Computed values

tungsten triselenide [P-42_1m, tetragonal], ε_biax = +1.6% in the (001) plane by HSE06 hybrid DFT => computed band gap 0.79 eV
columbite titania by r2SCAN meta-GGA => computed band gap 3.05 eV; vs measured: TiO2 (Pbcn): band gap = 3.18 eV (powder, nanostructure, valence-loss EELS and UV-VIS diffuse reflectance)
TiMo2NbO8 [C2/m, monoclinic] by HSE03 (remark: not the ground state) => computed band gap 0.00 eV
Zr2W2C3 [R3m, rhombohedral], ε_biax = +1% in the (0001) plane, all other strains zero by WC => computed band gap 0.00 eV
MgZn2Te3 [P3m1] by HSE06@PBE => computed band gap 2.24 eV
InAlSb2 [Cm], -0.75% biaxial strain in the (010) plane by HSE06@PBE => computed band gap 1.07 eV
Sr2LaNbO6 [Pmm2, orthorhombic], ε_biax = -3% in the (001) plane by DFT (PBEsol) => computed band gap 2.37 eV
copper scandium oxide [P6_3/mmc, hexagonal], using the CuGaO2 cell parameters by optB86b-vdW+U => computed band gap 2.51 eV; vs measured: unstrained CuScO2 (phase not stated): optical gap = 3.3 eV
InGaAl2O6 [R3, rhombohedral], ε_biax = -3% in the (10-10) plane by PBE+D3(BJ) => computed band gap 3.05 eV
tetragonal diiron arsenide [P4/nmm, tetragonal], ε_biax = +1.5% in the (001) plane, all other strains zero by DFT (PBE) => computed band gap 0.00 eV; vs measured: unstrained Fe2As (P4/nmm): band gap = 0 eV (metallic, no gap)
YSc2N3 [P-3m1, trigonal], uniaxial strain ∥ [1-100]: +1.6%, transverse dimensions constant by HSE06 hybrid DFT (remark: doubtful: the step to a band edge, which was taken from another method's bands, may not hold here) => computed band gap 0.90 eV
WMoSiN [Pmm2], +3% uniaxial strain along [010] by DFT (PBEsol) => computed band gap 0.00 eV
MgBeS4 [P21/c] by HSE06@PBE => computed band gap 3.05 eV
PbCdS2 [R3m, rhombohedral], using the PbCdSe2 cell parameters by HSE06@PBE => computed band gap 2.12 eV
WS2 [P63/mmc], +2.4% biaxial strain in the (0001) plane by HSE06@PBE => computed band gap 1.30 eV; vs measured: unstrained WS2 (P63/mmc): band gap = 1.4 eV (bulk, indirect)
WSeS [P-6m2] by HSE06@PBE => computed band gap 0.99 eV; vs measured: WSeS (P3m1): optical gap = 1.84 eV (film, 1 layer, photoluminescence band centre)